Computed values

We ran GGA-PBE on monoclinic AlYLa2O6 in Pm and found that its lowest ω_opt(Γ) (< 0 if imaginary) is 60.01 1/cm.
We ran LDA on zinc-blende SiGe in F-43m and found that its V/N is 20.6 Å3/atom.
We ran r²SCAN on orthorhombic Cu3AgO2 in Cmce (-2% biaxial strain in the (001) plane) and found that its reciprocal of the direction-averaged inverse hole effective mass is 0.530 m_0, its elastic strain energy is 1.765 meV/atom and its mean in-plane stress σ_∥ (positive = tensile) is -0.962 GPa.
We ran GGA-PBEsol on hexagonal Ti5Si3 and found that its V/N is 15.0 Å3/atom. Experiment gives it a volume of 15.57 Å³/atom (diffraction).
We ran r²SCAN on monoclinic TiZr6GeO16 in C2 (-1.2% biaxial strain in the (001) plane) and found that its longest O–neighbour distance in the first coordination sphere is 2.215 angstrom and its strain component in the direction normal to (001) is 1.649 %.
We ran PET-OMAD-S (machine-learned potential) on monoclinic SiSn in Cm (+2% biaxial strain in the (100) plane, other dimensions held) and found that its elastic strain energy is 8.606 meV/atom and its mean in-plane stress σ_∥ (positive = tensile) is 2.463 GPa.
When rhombohedral Al2RuB6 in R-3m (R-3m order with 67% unlike pairs) is calculated with PET-OMAD-S (machine-learned potential), the V/N is 8.4 Å3/atom.
When trigonal AlGa2BN4 in P3m1 is calculated with GGA-PBEsol, the reciprocal of the direction-averaged inverse hole effective mass is 0.610 m_0.
When In5P2As2Sb in Imm2 is calculated with GGA-PBEsol, the V/N is 28.2 Å3/atom.
When full-Heusler AlFe2Ta is calculated with r²SCAN, the calculated direct band gap is 0.750 eV.
When rhombohedral NdNaS2 in R-3m (+1% biaxial strain in the (0001) plane) is calculated with PET-OMat-S+D3(BJ) (machine-learned potential), the elastic strain energy is 1.565 meV/atom and the mean in-plane stress σ_∥ (positive = tensile) is 1.059 GPa.
When hexagonal SiO2 in P6222 (+3% biaxial strain in the (11-20) plane, other dimensions held) is calculated with GGA-PBEsol, the calculated direct band gap is 5.358 eV. Measurements on unstrained SiO2 (P42/mnm) find an optical gap of 8.75 eV (single crystal, 290 K, optical absorption threshold).
When NiSi in Pmmn is calculated with LDA (VWN), the near-Fermi-level density of states (DOS, window half-width ≈ 0.2 eV) is 0.288 states/eV per atom and the average electron speed at the Fermi level is 5.740 10⁵ m/s.
When tetragonal ScSi2TaO8 in I-4m2 (+0.75% biaxial strain in the (110) plane) is calculated with GGA-PBEsol, the lowest ω_opt(Γ) (< 0 if imaginary) is 137.7 1/cm, the relative permittivity ε_r (electronic contribution, averaged over directions) is 4.410 and the mean long-wavelength refractive index is 2.100.
When hexagonal AlTi3HfN3 in P-6m2 (-2% uniaxial strain along [11-20]) is calculated with GGA-PBEsol, the V/N is 11.6 Å3/atom.
We ran WC on MnFe7 in Cmmm and found that its magnetic moment is 1.98 μ_B/atom.